Calculated properties

SrEu4Mg in #123 by HSE06 → mean atomic volume 47 Å^3/atom
cation-ordered rock salt trilithium niobate by LDA → mean atomic volume 9 Å^3/atom; vs expt.: volume = 9.30 Å³/atom (295 K, diffraction)
GeSiO4 in #113, +1.6% biaxial strain parallel to (100) by rigid-ion Morse (force field) → mean atomic volume 9 Å^3/atom
1T-tantalum(IV) telluride in #164 by r2SCAN+D3(BJ) → mean atomic volume 27 Å^3/atom; vs expt.: TaTe2 (C2/m): volume = 26.32 Å³/atom (diffraction)
Mo3MnGa2C2 in P3m1 by r2SCAN → mean atomic volume 13 Å^3/atom
K4AuI2Cl in Cmmm by r2SCAN → mean atomic volume 40 Å^3/atom
C10H34N4Na2O22P4 in #2 by r2SCAN+D3(BJ) → mean atomic volume 9 Å^3/atom; vs expt.: volume = 8.98 Å³/atom (193 K, diffraction)
NpB2Si in #166 by PET-OMat-S (machine-learned potential) → mean atomic volume 15 Å^3/atom
In3GaP3Sb in #38 by SOGGA11 → mean atomic volume 27 Å^3/atom
NiGeF4 in #15, pressurized to 3 GPa by r2SCAN+rVV10 → mean atomic volume 12 Å^3/atom
Pt5Rh2Al7 in #65 by r2SCAN → mean atomic volume 14 Å^3/atom
Ba4PdCuZn2 in #187 by r2SCAN+D3(BJ) → mean atomic volume 37 Å^3/atom
β-InSe in P63/mmc, +2% uniaxial strain along [0001] by optPBE-vdW → mean atomic volume 32 Å^3/atom
Zn2OCl2 in #70 by MACE-MPA-0+D3(BJ) (machine-learned potential) → mean atomic volume 17 Å^3/atom
AlCl2Br in #12 by PET-OMAD-S+D3(BJ) (machine-learned potential) → mean atomic volume 28 Å^3/atom
MnCo3 in #166 by r2SCAN → mean atomic volume 12 Å^3/atom